Calculated properties

[r²SCAN+rVV10] CdZnS2 (R32), (01-11) surface: surface energy γ = 0.38 J/m²
[r²SCAN+U+rVV10] BiCuO2 (C2/c), (010) surface: surface energy γ = 0.26 J/m²
[DFT (LDA)] Lu2Sc4WN8 (C2/m, monoclinic): net magnetization = 0.00 μB/atom
[r²SCAN+rVV10] AcWN3 (R3c, rhombohedral): atomic volume = 13.4 Å³/atom
[r²SCAN+rVV10] ZnSeO3 (Pnma, orthorhombic): density ρ = 5.67 g/cm3, E_hull (compound itself excluded from the hull) = 22 meV atom⁻¹, crystal binding energy relative to isolated atoms = 3.80 eV atom⁻¹ [measured: ZnSeO3 (α): density 3.94 g/cm³]
[DFT-r2SCAN] Ga12Al11ReN24 (2-1-13) (R3, rhombohedral) (remark: may be polar): surface energy γ = 2.41 J/m²
[DFT-r2SCAN] RhVO4 (I41md), (100) surface: surface energy γ = 0.66 J/m²
[DFT-r2SCAN] ScTi5N4 (P-1, triclinic): compression modulus = 196 GPa
[DFT-r2SCAN] Fe2IrAl2 (110) (I4/mmm, tetragonal): surface energy γ = 2.03 J/m²
[r²SCAN+rVV10] PbFCl-type NdOCl: compression modulus = 89 GPa
[DFT-r2SCAN] La4CrHfRu2O12 (P2_1/c, monoclinic) (remark: the magnetic order is undecided): net magnetization = 0.00 μB/atom
[r²SCAN+U] Li3BiW4O16 (P2/c, monoclinic): net magnetization = 0.00 μB/atom
[DFT-r2SCAN] Y2TcRh5B2 (I4/mmm, tetragonal): maximum on-site magnetic moment = 0.66 μ_B, μ_0M_s = 0.15 T, Fermi-level spin polarization magnitude = 22 %, energetic preference for ferromagnetism over the lowest-lying alternative ordering = 11 meV per magnetic atom
[DFT-r2SCAN] Rh3Ta4O12 (Immm, orthorhombic): compression modulus = 251 GPa
[r²SCAN+rVV10] Li3BiZn2O6 (C2/m): heat of formation = -1.69 eV atom⁻¹
[DFT-r2SCAN] RbCuAu4 (Cmmm), (201) surface: E_vac − EF = 3.71 eV
[DFT-r2SCAN] TaI3Br (20-1) (C2/m, monoclinic): surface energy γ = 0.03 J/m²
[r²SCAN+D4] NbTe2 (Cc): interlayer slip barrier per unit area = 2.39 meV/Å^2, sliding energy barrier (higher value if there are two interlayer gaps) = 2.39 meV/Å^2
[DFT-r2SCAN] Pt3AsTe5 (0001) (P31m, trigonal): r2SCAN molecular adsorption energy of H2S = -0.10 eV
[DFT-r2SCAN] Pd3B2 (Ia-3, cubic): heat of formation = -0.08 eV atom⁻¹
[DFT-r2SCAN] YTh2 (P6/mmm), (10-11) surface: surface energy γ = 1.19 J/m²
[DFT-r2SCAN] InAl3N4 (P-43m, cubic): atomic volume = 11.6 Å³/atom
[an estimate of Ce³⁺'s light (PBEsol ΔSCF and a learned potential's force constants, scaled to measurement)] Gd2O2(CO3) (Pnma): estimated Eem (Ce³⁺, 5d→4f) = 3.10 eV
[DFT-HSE06] iseite (Mn2Mo3O8): calculated band gap Eg = 2.63 eV